Computed values

[r²SCANh] Li11AuZr4Nb4Te8O48 (space group P1): energy of formation = -2.1 eV per atom
[r²SCAN] CsSr3Nb8O16 (space group Pm): energy of formation = -2.8 eV per atom
[r²SCAN] Ti11GeSi4 (space group I422): energy of formation = -0.6 eV per atom
[r²SCAN+rVV10] gamma-zinc dichloride: energy of formation = -1.4 eV per atom [lab value: ZnCl2 (ZnCl2 type): formation enthalpy = -415 kJ/mol]
[r²SCAN] D022 HfGa3 (space group I4/mmm): energy of formation = -0.4 eV per atom [lab value: formation enthalpy = -169 kJ/mol (give or take 0.028, by direct synthesis calorimetry)]
[r²SCAN] Ge31As12 (space group R32): energy of formation = 0.0 eV per atom
[r²SCAN] CaSiP2 (space group P41212): energy of formation = -0.8 eV per atom
[r²SCAN] Fe5Co4Si (space group R-3m): energy of formation = -0.3 eV per atom
[r²SCAN+rVV10] Na2Al2Si2Te2Se5S (space group P-1): energy of formation = -0.8 eV per atom
[r²SCAN0] CaLu5Sc5SiO18 (space group Pmc2_1): energy of formation = -3.7 eV per atom
[r²SCAN] ordered CoGe0.75Si0.25 (space group R3): energy of formation = -0.1 eV per atom
[r²SCAN+rVV10] CuMg2GaTe4 (space group I-42m): energy of formation = -0.6 eV per atom
[r²SCAN] Hf12O23 (space group P1): energy of formation = -3.7 eV per atom
[HSE] InGeAsO6 (space group P312): energy of formation = -1.5 eV per atom
[r²SCAN] Ti2HgO (space group R-3m): energy of formation = -1.4 eV per atom
[r²SCAN] VNi4Cu2Pb (space group I-4m2): energy of formation = -0.1 eV per atom
[r²SCAN] Y3Zr3AuBi2 (space group P-62m): energy of formation = -0.6 eV per atom
[r²SCAN+D4] orthorhombic silicon disulfide (space group Ibam): energy of formation = -0.8 eV per atom [lab value: formation enthalpy = -250.6 kJ/mol (298 K)]
[r²SCAN] Ba2Ac3As2S3 (space group I4/mmm): energy of formation = -2.1 eV per atom
[r²SCAN] Cu9Au2Ge (space group P4/mmm): energy of formation = 0.0 eV per atom
[r²SCAN] Ba8ScHf3Ta4O24 (space group P3m1): energy of formation = -3.4 eV per atom
[r²SCAN] MoCuSi (space group P4/nmm): energy of formation = -0.2 eV per atom
[r²SCAN] MgGaAlO4 (space group Imma): energy of formation = -2.8 eV per atom
[r²SCAN] MnAs2O6 (space group P63/mcm): energy of formation = -1.5 eV per atom
[HSE] AcP (actinium phosphide) (space group Fm-3m): energy of formation = -1.7 eV per atom
[r²SCAN] cubic BaNbO3: energy of formation = -3.1 eV per atom
[HSE] Cs2TiW2TeO12 (space group C2/m): energy of formation = -2.1 eV per atom
[r²SCAN] Zr8C6Bi5 (space group P2/m): energy of formation = -0.7 eV per atom
[r²SCAN+rVV10] Li12Cu10Te11 (space group C2): energy of formation = -0.6 eV per atom
[r²SCAN] ordered Hf0.25Ti0.75O2 (space group P2_1): energy of formation = -3.4 eV per atom
[r²SCAN] ScZr3C3Br2 (space group P2/m): energy of formation = -1.3 eV per atom
[r²SCAN] CoNiGe2 (space group Pmn2_1): energy of formation = -0.2 eV per atom